DFT results

| formula | symmetry | system | theory | remark | result | measured |
|---|---|---|---|---|---|---|
| NbWS2Se2 | Pm | - | r²SCAN+D3(BJ) | - | unit-cell parameter a 5.752 angstrom; cell length b 3.320 angstrom; cell parameter along the c axis 12.59 angstrom; calculated density 6.894 g/cm3; average nearest-neighbor distance 2.457 angstrom; β (conventional cell) 90.47 ° | - |
| Si$_6$Sn$_3$GeC$_2$ | P3 | neutral Si-site vacancy ($\mathrm{V_{Si}}$) (site 2 of 2), relative to the pure elements, supercell of 36 atoms | r2SCAN meta-GGA | - | E$_f$ 3.2 eV | - |
| In3Al2GaN6 | Cm | - | DFT (PBE) | - | hole effective mass (harmonic mean over directions) 0.361 m_e; enthalpy of mixing ΔH$_{mix}$ from the Cm end members InGaN$_2$ and InAlN$_2$ -2.016 meV atom⁻¹ | - |
| YSc$_2$InN$_4$ | I$\bar{4}$m2 | neutral N self-interstitial ($\mathrm{N_{i}}$), cell size N$_{atoms}$ = 32 | DFT (PBE) | - | displacement d$_{max}$ of the most displaced host atom 0.702 angstrom | - |
| Pt$_2$Al$_3$ | P$\bar{3}$m1 | (10$\bar{1}$0) face, 14.6 Å thick film | rSCAN | - | average DOS within approximately ±0.2 eV of the Fermi level 0.224 states/eV per atom | - |
| MgCd$_3$Hg$_2$Zn$_2$Te$_8$ | C2 | - | DFT (PBE) | - | calculated density 5.785 g/cm3; average nearest-neighbor distance 2.752 angstrom; unit-cell parameter a 9.194 angstrom; cell length b 13.00 angstrom; cell parameter along the c axis 9.197 angstrom; β (conventional cell) 90.00 ° | - |
| EuCuO2 | R-3m | (11-20) surface, 3.7 Å film | DFT (PBE) | - | highest spin magnetic moment among all atomic sites 6.169 μB | - |
| ordered Ga$_{0.5}$Al$_{0.5}$N | P3m1 | (11$\bar{2}$0) face, 9.4 Å thick film | DFT-LDA | - | ionization potential 6.1 eV | - |
| GeSb$_2$SeTe$_3$ | - | sheet | DFT (PBE) | doubtful | ionization potential 5.0 eV | - |
| Co | Fm-3m | - | SevenNet-l3i5 (machine-learned potential) | - | volume per atom 11 Å³ per atom | volume = 11.17 Å³/atom (diffraction) |
| HfTa$_2$C$_3$ | P$\bar{3}$m1 | (10$\bar{1}$0) face, 8.3 Å thick film | DFT (PBEsol) | - | average DOS within approximately ±0.2 eV of the Fermi level 0.349 states/eV per atom | - |
| Sn$_4$Pt$_4$S$_8$Te$_7$Se | P3m1 | - | PBE+D3(BJ) | - | E$_f$ -0.3 eV/atom | - |
| ScAl3N4 | Pm-3m | neutral Al vacancy, 32-atom cell | DFT (PBE) | doubtful | total magnetic moment per cell 0.186 μB; highest spin magnetic moment among all atomic sites 0.031 μB | - |
| Zr$_2$PtZn | P4mm | (110) face, 9.5 Å thick film | DFT (PBE) | - | average DOS within approximately ±0.2 eV of the Fermi level 0.681 states/eV per atom | - |
| BiSb | P2$_1$/m | (010) face, 6.7 Å thick film | DFT (PBE) | - | EA 4.3 eV | - |
| Co2CuAl | C2/c | - | DFT (PBEsol) | - | net magnetic moment μ 0.5 μB per atom | - |
| ScInO3 | R3c | - | DFT (PBEsol) | - | elastic tensor component C$_{33}$ 232.7 GPa; elastic tensor component C$_{44}$ 72.23 GPa | - |
| CrAu4 | I4/m | (110) surface, 13.9 Å film | r2SCAN meta-GGA | - | work function φ 4.9 eV | - |
| Ag$_2$AlGaTe$_4$ | I$\bar{4}$ | - | MS2 | - | CBM effective mass 0.09 m_e | - |
| Sb$_2$Se$_2$Te | R3m | Br incorporated on the Te sublattice ($\mathrm{Br_{Te}}$), 1-in-7 doping, with +2% equibiaxial strain parallel to (0001) | r²SCAN+rVV10 | - | calculated electronic gap between occupied and empty levels 0.000 eV | - |
| AlB4P5 | Cm | neutral B vacancy (site 2 of 4), 30-atom cell, from the pure elements | DFT (PBE) | - | E$_f$ 2.8 eV | - |
| CdPbSnS$_3$ | Pm | - | DFT (PBE) | - | average distance from Pb to its 6 nearest neighbors 2.986 angstrom; average distance from Cd to its 6 nearest neighbors 2.939 angstrom | - |
| hcp Mg | P6$_3$/mmc | - | PBE+D3(BJ) | - | average DOS within approximately ±0.4 eV of the Fermi level 0.313 states/eV per atom | - |
| Sb$_2$Se$_3$ | Pnma | sheet, layer count 2 | DFT-LDA | - | calculated lowest direct bandgap 0.801 eV | bulk Sb2Se3 (orthorhombic, Pnma): smallest direct gap = 1.17 eV (298 K) |
| tetradymite-type Bi$_2$Se$_2$Te | - | sheet, layer count 2 | PBE+D3(BJ) | - | CBM effective mass 0.09 m_e | - |
| SnS | Pnma | (010) face, 4.0 Å thick film | PET-OMAD-S (machine-learned potential) | - | surface energy σ 0.3 J m⁻² | - |
| Na2SeO4 | Fddd | neutral Se vacancy, 28-atom cell | HSEsol | - | calculated largest spacing between adjacent energy levels near the Fermi level 3.231 eV; calculated electronic gap between occupied and empty levels 3.231 eV; total magnetic moment per cell 6 μB; highest spin magnetic moment among all atomic sites 1.296 μB | - |
| GeSb2Se2Te2 | R3m | - | DFT-LDA | doubtful: the gap is so narrow that the bands may be inverted | CBM effective mass 0.11 m_e | - |
| NaTiWO$_4$ | P3m1 | - | PBE+D3(BJ) | - | unit-cell parameter a 2.883 angstrom; cell parameter along the c axis 10.53 angstrom; calculated density 6.978 g/cm3; average nearest-neighbor distance 2.069 angstrom; mean interlayer distance 10.53 angstrom | - |
| B2 VFe | - | (110) face, 6.0 Å thick film | DFT-LDA | - | average DOS within approximately ±0.2 eV of the Fermi level 1.058 states/eV per atom; highest spin magnetic moment among all atomic sites 0.043 μB | - |
| WReCo$_2$P$_2$ | Pmn2$_1$ | (100) face, 5.7 Å thick film | SevenNet-l3i5 (machine-learned potential) | - | surface energy σ 1.8 J m⁻² | - |
| SiC$_4$ | R3m | - | DFT (PBE) | - | unit-cell parameter a 2.777 angstrom; cell parameter along the c axis 34.18 angstrom | - |